At the WC level, Sr5Bi2OS (space group P4/mmm) shows a volume of 30.6 Å³ per atom.

According to DFT (PBEsol), TaNi2Al3 (space group P4/mmm) has a volume of 13.2 Å³ per atom.

At the rev-vdW-DF2 level, Mo2ReS4Se2 (space group Cm) (under biaxial strain of +1.5% in the (001) plane) shows a volume of 19.0 Å³ per atom.

According to r2SCAN meta-GGA, Na2YAsO4 (space group P2/m) has a volume of 12.9 Å³ per atom.

According to DFT (PBEsol), Fe5Ni4Si3 (space group C2/m) has a volume of 10.6 Å³ per atom.

According to SevenNet-l3i5+D3(BJ) (machine-learned potential), C6Cl4S4 (space group P2_1/c) (-1.2% strain applied along the [001] axis) (remark: doubtful: it relaxed to a cell whose proportions differ from the given one's by over 8%) has a volume of 19.4 Å³ per atom.

According to PET-OMat-S+D3(BJ) (machine-learned potential), HfO2 (space group Pca21) (-0.75% uniaxial strain along [001]) has a volume of 11.0 Å³ per atom. As measured, unstrained HfO2 (P21/c) has a volume of 11.53 Å³/atom (diffraction).

At the DFT (PBEsol) level, IrBO3 (space group R-3c) shows a volume of 9.1 Å³ per atom.

At the r2SCAN meta-GGA level, YTiPt6 (space group P4/mmm) shows a volume of 16.1 Å³ per atom.

At the rVV10 level, C8H8O2Te2 (space group P-1) (under biaxial strain of +0.5% in the (001) plane) shows a volume of 11.6 Å³ per atom.

According to PET-OMat-S (machine-learned potential), orthorhombic AgCNS (under biaxial strain of +3% in the (001) plane) has a volume of 22.8 Å³ per atom. In the lab, unstrained AgCNS (Pnnm) shows a volume of 20.16 Å³/atom (diffraction).

According to DFT (PBEsol), V2MoFe (space group Fm-3m) has a volume of 12.6 Å³ per atom.

According to HSE06 hybrid DFT, Ag2I4BrCl (space group Pm) has a volume of 38.0 Å³ per atom.

At the r2SCAN meta-GGA level, Hf3Pt4 (space group I4/mmm) shows a volume of 18.0 Å³ per atom.

At the PBEsol+U level, LiFeSn2O6 (space group R3) (FM configuration) shows a volume of 11.1 Å³ per atom.

At the r2SCAN meta-GGA level, Pt2Cu3Al5 (space group P4/mmm) shows a volume of 13.6 Å³ per atom.

At the r2SCAN meta-GGA level, GaAl2As3 (space group P3m1) shows a volume of 22.8 Å³ per atom.

At the rVV10 level, C22H17N (space group C2) (at 4 GPa) (remark: doubtful: the cell isn't fully relaxed) shows a volume of 8.0 Å³ per atom. As measured, C22H17N (C2) at ambient pressure has a volume of 9.67 Å³/atom (133 K, diffraction).

According to r²SCAN+D3(BJ), Te (space group P2_1) has a volume of 36.9 Å³ per atom. Experimentally, Te (P3121) has a volume of 33.94 Å³/atom (diffraction).

At the r2SCAN meta-GGA level, Ta3Ru3AgAl (space group Pmm2) shows a volume of 15.7 Å³ per atom.

According to r2SCAN meta-GGA, CuMnO2 (space group P-1) (+0.5% strain applied along the [100] axis) has a volume of 11.5 Å³ per atom. Experiment gives unstrained CuMnO2 (C2/m) a volume of 11.38 Å³/atom (diffraction).

According to r2SCAN meta-GGA, Pb4S3Te (space group C2/m) has a volume of 28.5 Å³ per atom.

According to DFT (PBEsol), Ag2CdSnTeS2Se (space group Cm) has a volume of 26.6 Å³ per atom.

According to DFT-LDA, GeP (space group P-3m1) has a volume of 18.8 Å³ per atom. Measurements on GeP (C2/m) find a volume of 20.75 Å³/atom (90 K, diffraction).